First-principles data

HSE06 run on (11-20) NaSnN surface (P6_3mc, No. 186), 6.6 Å thick film finished: electron affinity = 2.4 eV
SCAN run on rock-salt PbSe (Fm-3m), (110) surface, 19.8 Å film finished: ionization energy = 4.7 eV
PET-OMat-S (machine-learned potential) run on ordered Mg0.5Cd0.5Te (R3m, No. 160), neutral cadmium-on-tellurium antisite defect (next to 1 Cd and 3 Mg), -2% biaxial strain in the (0001) plane (cubic {111}), 28-atom supercell, referenced to the pure elements finished: defect formation energy = 3.4 eV
PBEsol run on ordered ScAl0.5Ga0.5O3 (R3, No. 146) (remark: doubtful) finished: hole mass (harmonic mean over directions) = 1.070 m_e
PBE run on In3W (Fm-3m, No. 225) (remark: doubtful: the cell and its end members may not have kept one structure) finished: energy of mixing from W and In in the Im-3m structure = 906.2 meV/atom
PBE+D3(BJ) run on In3GaSe3S (P3m1), neutral Se vacancy (site 2 of 3), 32-atom cell finished: computed gap between filled and empty levels = 0.100 eV
rev-vdW-DF2 run on BP (P-6m2) finished: lattice constant a = 3.213 Å, lattice constant c = 7.112 Å, density = 2.183 g/cm³, mean distance to the nearest neighbour = 1.855 Å, mean spacing of the layers = 3.556 Å; vs experiment: BP (cubic, F-43m): density = 2.97 g/cm³ (theoretical density)
HSE06 run on (11-20) ordered AlAs0.5Sb0.5 surface (P3m1, No. 156), 8.4 Å thick film finished: computed smallest direct gap = 2.063 eV
PBE+D3(BJ) run on InGa3Se2S2 (P3m1), Sb substituting for S (next to 3 Ga), 12.5% Sb finished: lattice constant a = 3.799 Å, mean distance from the doped site to its 3 nearest neighbours = 2.592 Å
PBE run on (101) alpha-WSi2 surface, 14.8 Å thick film (remark: doubtful: it includes the strain energy of another functional's geometry) finished: surface energy = 2.2 J/m2
HSE06@PBE run on (11-20) YAlO3 surface (R-3c, No. 167), 10.6 Å thick film finished: computed smallest direct gap = 5.667 eV
r2SCAN run on pyrite IrO2 finished: energy of formation = -0.9 eV/atom; vs experiment: IrO2 (tetragonal, P42/mnm): formation enthalpy = -0.836 eV/atom
r2SCAN+D3(BJ)-ATM run on NbSe2 (P6_3/mmc, No. 194), nanosheet, layer count 3 finished: computed band gap = 0.0 eV; vs experiment: bulk NbSe2 (P63/mmc): band gap = 0 eV (a metal, no gap)
PBE run on (101) CaCo2Ge2 surface (I4/mmm, No. 139), 11.1 Å thick film finished: density of states within about 0.2 eV of the Fermi level = 0.702 states/eV per atom
rev-vdW-DF2 run on B2CTe (P3m1), sheet, 2 layers (remark: doubtful) finished: cleavage energy = 0.6 J/m2
LDA run on In3AlAs3Sb (Amm2) finished: volume = 28 Å³/atom
PET-OMat-S (machine-learned potential) run on MnFe2Co (Cmmm, No. 65) finished: shear modulus (Hill average) = 79.09 GPa, Young's modulus (Hill average) = 204.1 GPa, Poisson's ratio (Hill average) = 0.290, longitudinal speed of sound in a polycrystal = 5.681 km/s, transverse speed of sound in a polycrystal = 3.087 km/s, elastic Debye temperature = 457.2 K
LDA run on (010) ordered In0.25Ga0.25Al0.5Sb surface (Cm, No. 8), 8.8 Å thick film finished: ionization energy = 4.9 eV
PW91 run on (100) Tl2CdGeTe4 surface (I-42m, No. 121), 12.5 Å thick film finished: ionization energy = 5.2 eV
rSCAN run on NaS (P31m, No. 157) finished: computed widest gap near the Fermi level = 1.157 eV, computed gap between filled and empty levels = 1.157 eV
PBE0@PBE run on Cd2SeTe (P3m1), (11-20) surface, 6.7 Å film finished: electron affinity = 3.3 eV
r2SCAN run on (001) CsI3 surface (Pnma, No. 62), 5.0 Å thick film finished: ionization energy = 6.3 eV
PBEsol run on (010) Ta2O5 surface (Cmmm, No. 65), 19.7 Å thick film finished: electron affinity = 4.8 eV; vs experiment: Ta2O5 (phase not stated): electron affinity = 3.2 eV
PBE+D3(BJ) run on Mo2ReS6 (Cm, No. 8), nanosheet, 1L nanosheet finished: energy of formation = -0.7 eV/atom
PBEsol run on Sc5AlN6 (P31m, No. 157) finished: energy of formation = -1.8 eV/atom
vdW-DF-cx run on MoSTe (P-3m1, No. 164), nanosheet, layer count 4 finished: ionization energy = 5.1 eV
rigid-ion Morse (force field) run on ordered ZnSn0.5Ge0.5O3 (R3, No. 146) finished: volume = 10 Å³/atom
HSEsol run on BN (F-43m), (110) surface, 9.0 Å film finished: computed smallest direct gap = 4.114 eV; vs experiment: BN (hexagonal (h-BN), P63/mmc): smallest direct gap = 6.4 eV (film, 300 K, photocurrent spectroscopy)
LDA run on ordered W0.25Mo0.75N (P-3m1, No. 164), neutral oxygen interstitial defect, supercell size: 32 atoms finished: density of states within about 0.4 eV of the Fermi level = 0.400 states/eV per atom
HSE06 run on Sr2HfZrO6 (I4/m), (100) surface, 8.6 Å film finished: computed smallest direct gap = 5.080 eV
SevenNet-l3i5 (machine-learned potential) run on ordered Mg0.25Zn0.75Cl2 (P1, No. 1) finished: volume = 31 Å³/atom
AM05 run on ε-FeSi-type NiSi finished: density of states within about 0.2 eV of the Fermi level = 0.346 states/eV per atom